## La2YBiTe2 (Imm2, no. 44), -2.4% axial strain in the [001] direction
r2SCAN results
V/N: 33.2 Å³ per atom

## KO (Cmce), +1.5% uniaxial strain along [100]
HSE06 results
V/N: 19.3 Å³ per atom
measured: unstrained KO (Cmce): volume 19.10 Å³/atom (diffraction)

## stannous oxalate (SnC2O4) (C2/c, no. 15)
rev-vdW-DF2 results
V/N: 13.5 Å³ per atom

## TmCuGe (P6_3mc, no. 186), -1.2% axial strain in the [11-20] direction
SevenNet-0 (machine-learned potential) results
V/N: 18.3 Å³ per atom

## TiSeS (P-4m2)
SevenNet-l3i5 (machine-learned potential) results
V/N: 21.2 Å³ per atom

## C5H5BrNO4Re (P-1), at 2 GPa
vdW-DF3-opt1 results
V/N: 10.8 Å³ per atom
measured: C5H5BrNO4Re (P-1) at ambient pressure: volume 12.58 Å³/atom (293 K, diffraction)

## SrY2S3 (P-3m1, no. 164), P-3m1 configuration 2 prior to optimization
PBEsol results
V/N: 22.1 Å³ per atom

## Pb5Se4Te (I4/mmm, no. 139)
PBEsol results
V/N: 29.5 Å³ per atom

## NbCr3Al2C2 (P3m1, no. 156)
LDA results
V/N: 11.5 Å³ per atom

## Zr5SSe9 (P3m1)
HSE06+D3 results
V/N: 25.7 Å³ per atom

## KZn4P3 (R-3m, no. 166)
MACE-MPA-0 (machine-learned potential) results
V/N: 20.6 Å³ per atom
measured: volume 20.19 Å³/atom (200 K, diffraction)

## CrRuP (Pnma, no. 62)
PBEsol results
V/N: 12.7 Å³ per atom

## CsGeSbBr6 (P312, no. 149)
MACE-MPA-0 (machine-learned potential) results
V/N: 43.7 Å³ per atom

## lithium nitride (Li3N) (Pm-3m, no. 221)
HSE06 results
V/N: 14.3 Å³ per atom
measured: Li3N (P6/mmm): volume 11.36 Å³/atom (diffraction)

## ZnHg3S4 (P-43m, no. 215)
r2SCAN results
V/N: 24.3 Å³ per atom

## Ti6O (P-31m, no. 162), under biaxial strain of -3.6% in the (11-20) plane
r2SCAN results
V/N: 14.6 Å³ per atom
measured: unstrained Ti6O (P-31m): volume 15.43 Å³/atom (diffraction)

## rock-salt AlP (Fm-3m)
sX-LDA results
V/N: 15.6 Å³ per atom

## BaZrPb2O6 (P4mm, no. 99)
optPBE-vdW results
V/N: 15.8 Å³ per atom

## Pb7SiC4 (P3m1, no. 156), under 8 GPa
rVV10 results
V/N: 21.9 Å³ per atom

## BaSrMgH6 (P3m1, no. 156)
WC results
V/N: 12.8 Å³ per atom

## Li2MnCl4 (I-42m, no. 121)
SOGGA results
V/N: 23.2 Å³ per atom

## LiAu2F4 (Fd-3m)
r2SCAN results
V/N: 14.1 Å³ per atom

## WCo2 (C2/m, no. 12)
PET-OMat-S (machine-learned potential) results
V/N: 12.2 Å³ per atom

## ScTiNi (Pnma)
LDA results
V/N: 15.7 Å³ per atom

## full-Heusler ZrCo2Ga, under biaxial strain of -1% in the (001) plane
rMS-RPBEl results
V/N: 13.6 Å³ per atom

## B3AlNAs3 (P3m1, no. 156)
GFN1-xTB (tight binding) results
V/N: 13.3 Å³ per atom

## strontium digallide (SrGa2) (P6/mmm, no. 191), +1.5% axial strain in the [1-100] direction
r2SCAN results
V/N: 25.9 Å³ per atom

## La2Mo2C3 (C2/m), -1.5% biaxial strain in the (100) plane
PBEsol results
V/N: 15.7 Å³ per atom

## CdHg2S2Se (R3m, no. 160)
Stillinger-Weber (force field) results
V/N: 25.9 Å³ per atom

## Mo2Ir (Cmcm, no. 63)
PBEsol results
V/N: 14.9 Å³ per atom

## TiNbSn2As2 (P4mm)
HSE06 results
V/N: 19.6 Å³ per atom

## SiGe5O12 (Cm)
PET-MAD-S 1.6 (machine-learned potential) results
V/N: 14.4 Å³ per atom